Calculated properties

| Compound | Symmetry | System | experimental value | Functional | Remark | net magnetization [Bohr magnetons per atom] |
|---|---|---|---|---|---|---|
| antiperovskite Mn3HgN | Pm-3m | - | - | GGA-PBEsol | not the ground state | 1.42 |
| TiFeCoSi | F-43m | biaxial ε_∥ = -0.75%, (001) plane | unstrained TiFeCoSi (F-43m): saturation moment per atom 0.3108 μB (magnetometry) | vdW-DF | - | 0.25 |
| CoTiNi2N | P4/mmm | on the lattice of CoPtNi2N | - | r2SCAN meta-GGA | doubtful | 0.12 |
| TiRuNiAl | F-43m | lattice parameters set to TiFeNiAl values | - | r2SCAN meta-GGA | - | 0.17 |
| europium digermanide (EuGe2) | I4/mmm | - | - | GGA-PBEsol | - | 2.26 |
| MnC2 | P6/mmm | on the lattice of MnB2 | - | DFT-LDA | - | 0.00 |
| SrPbFeBiO6 | F-43m | - | - | LDA+SOC | not the ground state; doubtful: the result may owe much to the strain of another method's geometry | 0.29 |
| CrRh2 | C2/m | - | - | vdW-DF-cx | - | 0.00 |